Crystal & Space group & System & observed & Functional & Result \\
\hline
Th$_{2}$LiN$_{3}$(011) surface & Immm & - & - & r2SCAN meta-GGA & surface energy σ 1.0 J/m^2 \\
HgPt$_{4}$La & F$\bar{4}$3m & - & - & DFT-LDA & ρ 17.18 g/cm^3; decomposition energy (negative if stable) -82 meV atom⁻¹; D(E$_{F}$) 0.29 per eV per atom \\
Ta4InB4 & Immm & - & - & r2SCAN meta-GGA & E$_{f}$ -0.7 eV/atom \\
nickel digermanide (NiGe$_{2}$) & Cmcm & isolated As solute atom & - & r2SCAN meta-GGA & E$_{sol}$(As_Ge) -0.18 eV; E$_{sol}$(As_Ge) at the solubility limit -0.03 eV; relaxation volume of As on the Ge site 0.5 Å^3 \\
Gd7Cu16WO32 & C2 & - & - & r2SCAN+U & bulk elastic modulus 172 GPa \\
Au$_{3}$V$_{6}$C$_{4}$ & P$\bar{3}$1m & - & - & r2SCAN meta-GGA & net spin moment 0.0 Bohr magnetons per atom \\
Ir$_{2}$Y$_{2}$CaGeSi$_{2}$(010) surface & Cmcm & - & - & r2SCAN meta-GGA & work function φ 3.0 eV \\
orthorhombic nickel monogermanide(210) surface & Pnma & ISPIN = 1 & - & r2SCAN meta-GGA & surface energy σ 1.4 J/m^2 \\
HgBaSe$_{2}$ & Pnma & - & - & r2SCAN+rVV10 & net spin moment 0.0 Bohr magnetons per atom \\
W$_{3}$Ce$_{2}$O$_{12}$ & C2/c & - & volume = 14.71 Å³/atom (diffraction) & HSE06 hybrid DFT & average volume per atom 15 Å3/atom \\
Ba15PbThSn15O48 & P1 & - & - & B3LYP & ρ 7.08 g/cm^3 \\
Sn$_{4}$Nb$_{5}$ & I4/m & - & - & DFT-LDA & E$_{f}$ 0.0 eV/atom \\
ZnNi$_{15}$Co$_{4}$ & P4/mmm & - & - & r2SCAN meta-GGA & average volume per atom 11 Å3/atom \\
ilmenite-type NaNbO3 & R-3 & - & volume = 12.83 Å³/atom (diffraction) & HSE06 hybrid DFT & average volume per atom 13 Å3/atom \\
Tl3SbTeS2 & Cm & - & - & r2SCAN+rVV10 & net spin moment 0.0 Bohr magnetons per atom \\
MoMgCa$_{2}$O$_{6}$(20$\bar{2}$5) surface & R3 & - & - & r2SCAN meta-GGA & surface energy σ 1.3 J/m^2 \\
AlPd$_{2}$Li$_{2}$(001) surface & I4/mmm & - & - & GGA-PBEsol & surface energy σ 0.4 J/m^2 \\
ordered In$_{0.5}$Al$_{0.5}$BO$_{3}$ & R32 & - & - & r2SCAN meta-GGA & optical dielectric constant calculated with r2SCAN 3.25 \\
Ba2BiInS5 & Cmc21 & - & - & r2SCAN+rVV10 & E$_{f}$ -1.5 eV/atom \\
CdSb$_{2}$O$_{6}$ & P4$_{2}$/mnm & - & - & the study of doping limits (r2SCAN, against HSE06's band edges) & n-type doping limit (E$_{CBM}$ − E$_{F}$) -1.05 eV; E$_{F}$ − E$_{V}$ at the p-type doping limit 1.91 eV \\
Al$_{2}$In$_{2}$PtPd$_{7}$ & Pmm2 & - & - & r2SCAN+rVV10 & E$_{f}$ -0.7 eV/atom \\
Y$_{2}$LaN$_{3}$ & P4/nmm & - & - & r2SCAN meta-GGA & shear modulus G 83 GPa; Young's modulus (Y) 204 GPa \\
AgThSbO & P4/nmm & - & - & r2SCAN meta-GGA & ρ 9.63 g/cm^3; decomposition energy (negative if stable) 26 meV atom⁻¹; cohesive energy E$_{c}$ 5.43 eV/atom \\
Ru$_{2}$Bi$_{5}$O$_{12}$(10$\bar{1}$) surface & C2/m & - & - & r2SCAN meta-GGA & surface energy σ 0.4 J/m^2 \\